When In4AlP5 (Imm2) is calculated with B3LYP, the calculated electronic band gap is 2.03 eV. Experimentally, Al0.2In0.8P (P63mc) has a band gap of 1.8 eV (nanostructure, 300 K, broad cathodoluminescence peak assigned to the shell). When Pb$_{2}$Ge$_{3}$Si$_{3}$ (Amm2) is calculated with DFT-r2SCAN, the enthalpy of formation is 0.25 eV/atom.